DFT results

K2Pd(OH)6 (space group R-3) by hybrid DFT (HSE06) => computed lowest direct bandgap 3.79 eV, computed band gap with SOC 3.79 eV
huebnerite manganese tungstate by GW (G0W0 from r²SCAN) => computed lowest direct bandgap 3.26 eV, computed band gap with SOC 3.13 eV, renormalisation factor Z at the valence-band maximum 0.70, Z_CBM 0.75
C30H30O6S2 (space group C2) by hybrid DFT (HSE06) => computed lowest direct bandgap 4.50 eV, computed band gap with SOC 4.45 eV
BaMnF5 (space group P2_12_12_1) by hybrid DFT (HSE06) => computed lowest direct bandgap 3.74 eV
KCoIO6 (space group P312) by hybrid DFT (HSE06) => computed lowest direct bandgap 3.11 eV, computed band gap with SOC 3.10 eV
CuInSnSe4 (space group I-4) by hybrid DFT (HSE06) => computed lowest direct bandgap 1.26 eV, computed band gap with SOC 1.16 eV, computed minimum vertical band gap in the presence of SOC 1.16 eV; vs experiment: CuInSnSe4 (tetragonal): band gap 0.71 eV
Rb3K3MnBr8 (space group R-3m) by hybrid DFT (HSE06) => computed lowest direct bandgap 4.59 eV
K2TbScTe4 (space group P2/m) by hybrid DFT (HSE06) (remark: 4f levels left out) => computed lowest direct bandgap 1.68 eV, computed band gap with SOC 1.39 eV, computed minimum vertical band gap in the presence of SOC 1.39 eV
K3Ca2PaSe6 (space group C2/m) by hybrid DFT (HSE06) => computed lowest direct bandgap 3.08 eV, computed band gap with SOC 2.91 eV, computed minimum vertical band gap in the presence of SOC 2.94 eV
Bi2InO4Cl (space group P4/mmm) by hybrid DFT (HSE06) => computed lowest direct bandgap 3.06 eV, computed band gap with SOC 2.35 eV, computed minimum vertical band gap in the presence of SOC 2.85 eV
C6H3OP (space group Pnma) by hybrid DFT (HSE06) => computed lowest direct bandgap 4.75 eV, computed band gap with SOC 4.75 eV
Ba2LaGaS5 (space group P-1) by hybrid DFT (HSE06) => computed lowest direct bandgap 3.31 eV, computed band gap with SOC 3.12 eV
Na2ZnSn2S6 (space group Fdd2) by r²SCAN+rVV10 => computed lowest direct bandgap 2.18 eV, computed band gap with SOC 2.18 eV; vs experiment: band gap 2.71 eV (orthorhombic)
niobium pentoxide (Nb2O5) (space group C2) by hybrid DFT (HSE06) => computed lowest direct bandgap 3.89 eV, computed band gap with SOC 3.28 eV; vs experiment: Nb2O5 (orthorhombic T-phase, Pbam): band gap 3.42 eV (powder, UV-vis spectroscopy); Nb2O5 (phase not stated): band gap 3.4 eV (approximate)
Sr3Al4O9 (space group P-1) by GW (G0W0 from r²SCAN) => computed lowest direct bandgap 6.88 eV, renormalisation factor Z at the valence-band maximum 0.79, Z_CBM 0.87, computed band gap with SOC 6.74 eV, computed minimum vertical band gap in the presence of SOC 6.88 eV
Sm2EuBeO5 (space group P2_1/c) by hybrid DFT (HSE06) (remark: 4f levels left out) => computed lowest direct bandgap 2.51 eV